Crystal	Symmetry	System	Functional	Remark	Result	expt.
δ′-NbN(10-10) surface	-	10.3 Å film	r2SCAN+rVV10	-	electron work function 3.9 eV	NbN (phase not stated): work function = 3.92 eV
tetragonal hafnium titanium nitride HfTi2N3	#139	v_{Hf}⁰, 30-atom cell, from the pure elements	PET-OMAD-S (machine-learned potential)	-	E_f 3.4 eV	-
monoclinic cobalt nickel silicide CoNiSi2	#4	-	PET-OMat-S (machine-learned potential)	-	ΔH_f -0.5 eV per atom	-
In3Al2GaP3As3	Cm	(010) surface, 12.3 Å film	DFT (LDA)	doubtful: it includes the strain energy of another functional's geometry	specific surface energy 0.8 J/m²	-
Y2ScAlN4	R3m	neutral Al vacancy, 32-atom cell	DFT-r2SCAN	doubtful: the moment doesn't fit the electron count, so bands are partly filled on this k-mesh	total spin moment m_s of the cell 2.852 Bohr magnetons; largest local magnetic moment (spin contribution) 0.344 Bohr magnetons	-
α-GeSe	Pnma	sheet, 3 layers	rev-vdW-DF2	-	electron affinity χ 3.8 eV	GeSe (Pnma): electron affinity = 4.27 eV (ionisation energy less the band gap)
Ni6GeSi	P4/mmm	neutral Ge-on-Ni antisite (next to 8 Ni and 4 Si), 32-atom cell, from the pure elements	DFT-PBE	-	E_f 0.9 eV	-
Li2AgCd	F-43m	(110) surface, 9.1 Å film	DFT-PBEsol	-	mean nearest-neighbour distance 2.742 Å; distance between the top and bottom atomic planes of the slab 7.145 Å; shortest interatomic distance 2.706 Å	-
CsCl-type CsBr	Pm-3m	(110) surface, 9.0 Å film	r2SCAN+D3(BJ)	-	VBM depth below vacuum 5.4 eV	CsBr (Pm-3m): ionisation energy = 7.29 eV (photoelectric threshold)
In2PAs	I-42d	-	PET-OMAD-S (machine-learned potential)	-	volume 27 Å³ per atom	-
rhombohedral Al7P2As5	#160	Ge_{As} (site 4 of 5), 1 in 15	PET-OMat-S (machine-learned potential)	-	energy of substitution 1.8 eV	-
Si3Ge5	P-42m	neutral Ge vacancy (next to 1 Ge and 3 Si), under -1% of biaxial strain in the (001) plane, 32-atom cell	GFN1-xTB (tight binding)	-	computed energy separation between the highest filled and lowest empty states 0.000 eV	-
zinc oxide ZnO	-	(10-10) surface, 8.4 Å film	DFT (LDA)	doubtful: it includes the strain energy of another functional's geometry	specific surface energy 1.2 J/m²	-
trigonal Cd3SSe2	#164	Al_{Cd} (next to 6 Se), 1 in 12	PBE+D3(BJ)	-	density of states within about 0.4 eV of the Fermi energy 0.076 states/eV per atom	-
InGa4As5	I-4	-	PET-OMat-S+D3(BJ) (machine-learned potential)	-	volume 24 Å³ per atom	-
gallium phosphide GaP	-	slab model of the (11-20) surface, about 8 Å thick, with As for the outermost P	DFT-PBE	-	VBM depth below vacuum 5.3 eV	-